Simulation summary

With PBE, we obtain for Nd2SbO2 (space group I4/mmm, no. 139) a cell parameter a of 3.966 angstrom, a unit-cell parameter c of 13.71 angstrom, a crystal density of 6.812 g/cm^3, a nearest-neighbor distance averaged over all atoms of 2.564 angstrom and a shortest interatomic distance d_min of 2.307 angstrom. Experiment gives it a = 3.965 Å (single crystal, 293 K, single-crystal X-ray diffraction). Calculations on aluminum on the silicon site (next to 4 Si) in SiSn (space group P3m1, no. 156) (1 in 12) with PBEsol yield a cell parameter a of 4.203 angstrom, a unit-cell parameter c of 10.56 angstrom, an average distance from the dopant site to its 4 nearest neighbors of 2.516 angstrom and a change in cell volume per atom of 0.708 %. Calculations on As substituting for Ge (site 2 of 2) in GeSi5 (space group P3m1) (1 in 6) with PBE yield a cell parameter a of 3.902 angstrom, a unit-cell parameter c of 19.09 angstrom, an average distance from the dopant site to its 4 nearest neighbors of 2.442 angstrom and a change in cell volume per atom of -0.171 %. With r2SCAN+D3(BJ), we obtain for bismuth on the tellurium site (site 5 of 7) in W2Mo2SeTe7 (space group Pm, no. 6) (1 in 14) a cell parameter a of 6.234 angstrom, a lattice constant b of 3.463 angstrom, a unit-cell parameter c of 13.91 angstrom, an average distance from the dopant site to its 3 nearest neighbors of 2.836 angstrom and a change in cell volume per atom of -1.125 %. With PBE, we obtain for hafnium on the zirconium site in ZrTi2N3 (space group P-3m1, no. 164) (1 in 4) a cell parameter a of 3.096 angstrom, a unit-cell parameter c of 7.535 angstrom, an average distance from the dopant site to its 6 nearest neighbors of 2.225 angstrom and a change in cell volume per atom of -0.263 %. With PBE, we obtain for NaLaZr2O6 (space group I-42m, no. 121) a cell parameter a of 5.736 angstrom, a unit-cell parameter c of 8.388 angstrom, a crystal density of 5.299 g/cm^3, a nearest-neighbor distance averaged over all atoms of 2.195 angstrom and an average distance from Zr to its 6 nearest neighbors of 2.102 angstrom. Calculations on Ag substituting for W in W (space group Im-3m) (1 in 32) with PBEsol yield a cell parameter a of 3.157 angstrom, an average distance from the dopant site to its 8 nearest neighbors of 2.775 angstrom and a change in cell volume per atom of 0.199 %. With PBEsol, we obtain for gallium on the gold site (site 1 of 3) in AuCuSn2 (space group R3, no. 146) (1 in 6) a cell parameter a of 7.408 angstrom, a unit-cell parameter c of 15.54 angstrom, an average distance from the dopant site to its 8 nearest neighbors of 2.775 angstrom and a change in cell volume per atom of 0.297 %. Calculations on lithium on the mercury site in HgZnC2O6 (space group R-3, no. 148) (1 in 4) with PBE yield a cell parameter a of 4.865 angstrom, a unit-cell parameter c of 16.13 angstrom, an average distance from the dopant site to its 6 nearest neighbors of 2.332 angstrom and a change in cell volume per atom of -2.228 %. Calculations on orthorhombic calcium chloride (space group Pnnm, no. 58) with r2SCAN yield a cell parameter a of 6.259 angstrom, a lattice constant b of 6.493 angstrom and a unit-cell parameter c of 4.160 angstrom. Experimentally, CaCl2 (Pnnm) has a = 6.24, c = 4.2 Å (on the paper's own axes). With PBE, we obtain for NiZnSn2 (space group P-3m1, no. 164) (under -2% of biaxial strain in the (0001) plane) a cell parameter a of 4.156 angstrom and a unit-cell parameter c of 5.140 angstrom. With PBE+D3(BJ), we obtain for phosphorus on the selenium site (next to 2 Sn and 1 Zr) in ZrSnSe4 (space group P2/m, no. 10) (1 in 16) a cell parameter a of 5.885 angstrom, a lattice constant b of 3.774 angstrom, a unit-cell parameter c of 6.733 angstrom, an average distance from the dopant site to its 3 nearest neighbors of 2.607 angstrom and a change in cell volume per atom of -1.031 %. With r2SCAN+D3(BJ), we obtain for arsenic on the selenium site (site 3 of 3) in Ga4Se3S (space group Pm, no. 6) (1 in 12) a cell parameter a of 6.462 angstrom, a lattice constant b of 3.732 angstrom, a unit-cell parameter c of 8.079 angstrom, an average distance from the dopant site to its 3 nearest neighbors of 2.393 angstrom and a change in cell volume per atom of -1.121 %. With PBEsol, we obtain for SnSi2Ge3 (space group P3m1, no. 156) a cell parameter a of 4.055 angstrom, a unit-cell parameter c of 9.967 angstrom, a crystal density of 4.595 g/cm^3, a nearest-neighbor distance averaged over all atoms of 2.437 angstrom and a minimum interatomic distance excluding H atoms of 2.391 angstrom. Calculations on SnPbPBr (space group P2/m, no. 10) with PBEsol yield a cell parameter a of 7.178 angstrom, a lattice constant b of 4.172 angstrom, a unit-cell parameter c of 7.699 angstrom, a crystal density of 6.628 g/cm^3, a nearest-neighbor distance averaged over all atoms of 2.905 angstrom and a β (conventional cell) of 108.3 °. Calculations on copper on the silver site (site 1 of 2) in Ag3Cl2Br (space group Immm, no. 71) (1 in 15) with PBE yield a cell parameter a of 4.068 angstrom, a lattice constant b of 5.646 angstrom, a unit-cell parameter c of 12.25 angstrom, an average distance from the dopant site to its 6 nearest neighbors of 2.865 angstrom and a change in cell volume per atom of 2.012 %.